We ran r2SCAN+rVV10 on ordered Mo0.75W0.25Te2 in Imm2 ((010) plane strained biaxially by -2%) and found that its directionally averaged hole effective mass (harmonic mean) is 0.668 m0, its strain energy E_s is 10.67 meV/atom and its ⟨σ_∥⟩ (tension positive) is -3.325 GPa. We ran PBE+D3(BJ) on ZnHgH3F in Amm2 and found that its directionally averaged hole effective mass (harmonic mean) is 0.496 m0. We ran PBE on zinc-blende GaN in F-43m (+2.25% uniaxial strain along [001]) and found that its directionally averaged hole effective mass (harmonic mean) is 0.325 m0, its strain energy E_s is 3.092 meV/atom and its uniaxial stress (tension positive) is 3.899 GPa. In the lab, unstrained GaN (P63mc) shows a hole mass of 0.6 m_e (density-of-states). We ran PBE on SnSO5 in Pnma (remark: doubtful) and found that its directionally averaged hole effective mass (harmonic mean) is 1.286 m0. We ran PBEsol on GeSi2O6 in C2 (+2.4% strain along [001], no Poisson relaxation) (remark: doubtful) and found that its directionally averaged hole effective mass (harmonic mean) is 3.797 m0. When SiO2 (silica) in P1 ((001) plane strained biaxially by +0.5%) is calculated with LDA (remark: doubtful), the directionally averaged hole effective mass (harmonic mean) is 4.613 m0. When ordered Sn0.5Ge0.5S2 in P-3m1 is calculated with rev-vdW-DF2, the directionally averaged hole effective mass (harmonic mean) is 0.916 m0. We ran r2SCAN on CdIn2Se4 (cadmium indium selenide) in P-42m ((001) plane strained biaxially by +1%) (remark: doubtful) and found that its directionally averaged hole effective mass (harmonic mean) is 0.429 m0. When AlSb (aluminum antimonide) in F-43m ((001) plane strained biaxially by +3%) is calculated with SCAN, the directionally averaged hole effective mass (harmonic mean) is 0.166 m0, the strain energy E_s is 13.69 meV/atom and the ⟨σ_∥⟩ (tension positive) is 2.408 GPa. Experimentally, unstrained AlSb (F-43m) has a hole mass of 0.4 m_e (mean value). When ordered Si0.5Ge0.5 in I-4m2 is calculated with GFN1-xTB (tight binding), the directionally averaged hole effective mass (harmonic mean) is 0.175 m0. When ordered Zr0.75Hf0.25O2 in P4/mmm is calculated with LDA (remark: doubtful), the directionally averaged hole effective mass (harmonic mean) is 0.711 m0. When ordered Sn0.75Si0.25O2 in R-3 ((0001) plane strained biaxially by +2.4%) is calculated with revPBE (remark: doubtful), the directionally averaged hole effective mass (harmonic mean) is 2.155 m0. When Ca2SbTaO6 in I4/m is calculated with RPBE, the directionally averaged hole effective mass (harmonic mean) is 0.383 m0. When ordered TlCl0.5I0.5 in Amm2 (-4.5% strain along [100], no Poisson relaxation) is calculated with GLLB-SC, the directionally averaged hole effective mass (harmonic mean) is 0.361 m0. When YSc4N5 in C2/m is calculated with r2SCAN, the directionally averaged hole effective mass (harmonic mean) is 0.356 m0. When Pb2TiSnO6 in P4/mmm is calculated with LDA (remark: doubtful), the directionally averaged hole effective mass (harmonic mean) is 0.513 m0. When Y2InN3 in I4/mmm is calculated with PBE, the directionally averaged hole effective mass (harmonic mean) is 0.370 m0. When α-cesium lead bromide ((001) plane strained biaxially by -0.75%) is calculated with LAK, the directionally averaged hole effective mass (harmonic mean) is 0.208 m0, the strain energy E_s is 0.984 meV/atom and the ⟨σ_∥⟩ (tension positive) is -0.451 GPa. Measurements on unstrained CsPbBr3 (Pnma) find a hole mass of 0.26 m_e (angle-resolved photoelectron spectroscopy). We ran PBEsol on ordered ZnSn0.5Ge0.5O3 in R3 (under uniaxial strain of -1.5% in the [0001] direction) (remark: doubtful) and found that its directionally averaged hole effective mass (harmonic mean) is 3.118 m0. We ran PBEsol on Li4SrSe2I2 in P4/mmm (+2% uniaxial strain along [110], other dimensions held) and found that its directionally averaged hole effective mass (harmonic mean) is 0.674 m0, its strain energy E_s is 1.611 meV/atom and its uniaxial stress (tension positive) is 0.947 GPa. When Na2GeO3 (sodium germanate) in Cmc21 (under 10 GPa) is calculated with LDA, the directionally averaged hole effective mass (harmonic mean) is 2.649 m0. We ran r2SCAN on rutile (titanium dioxide) (-2.4% strain along [001], no Poisson relaxation) and found that its directionally averaged hole effective mass (harmonic mean) is 3.367 m0, its strain energy E_s is 10.12 meV/atom and its uniaxial stress (tension positive) is -13.32 GPa. Measurements on unstrained TiO2 (anatase, I41/amd) find a hole mass of 0.8 m_e. We ran PBEsol on CdS in P3m1 (-3% biaxial strain in the (0001) plane) and found that its directionally averaged hole effective mass (harmonic mean) is 0.297 m0, its strain energy E_s is 14.88 meV/atom and its ⟨σ_∥⟩ (tension positive) is -3.024 GPa. In experiments on unstrained CdS (phase not stated), the hole mass is 0.8 m_e (weighted average). When 14H-silicon carbide in P3m1 (+1.6% strain along [1-100], no Poisson relaxation) is calculated with GFN1-xTB (tight binding), the directionally averaged hole effective mass (harmonic mean) is 0.886 m0. As measured, unstrained SiC (alpha, wurtzite, P63mc) has a hole mass of 1 m_e (300 K). When K4AgAuBi2 in C2/m ((100) plane strained biaxially by +1%) is calculated with LDA (VWN), the directionally averaged hole effective mass (harmonic mean) is 1.072 m0. When demicheleite-(Cl) (BiSCl) in Pnma (+1% biaxial strain in the (001) plane) is calculated with r2SCAN+D3(BJ), the directionally averaged hole effective mass (harmonic mean) is 0.824 m0, the strain energy E_s is 0.548 meV/atom and the ⟨σ_∥⟩ (tension positive) is 0.376 GPa. We ran r2SCAN+D3(BJ) on MgSn5O6 in P4mm ((001) plane strained biaxially by -1.5%) (remark: doubtful) and found that its directionally averaged hole effective mass (harmonic mean) is 1.046 m0. When In2TeSe in P63mc is calculated with r2SCAN+D3(BJ), the directionally averaged hole effective mass (harmonic mean) is 0.184 m0, the G_VRH is 13.39 GPa, the polycrystalline Young's modulus (Hill) is 33.84 GPa, the elastic tensor component C11 is 60.55 GPa and the elastic tensor component C12 is 18.97 GPa. When ordered In0.5Ga0.5S0.125Se0.875 in Pm is calculated with rev-vdW-DF2, the directionally averaged hole effective mass (harmonic mean) is 0.132 m0. We ran r2SCAN on PbGeSTe in R3m (remark: doubtful) and found that its directionally averaged hole effective mass (harmonic mean) is 0.379 m0. We ran PBE on CsYSn2O6 in I-42m (remark: doubtful) and found that its directionally averaged hole effective mass (harmonic mean) is 2.662 m0. We ran PBE on ordered Hf0.25Zr0.25Ti0.5O2 in C222 ((100) plane strained biaxially by -1%) (remark: doubtful) and found that its directionally averaged hole effective mass (harmonic mean) is 2.601 m0.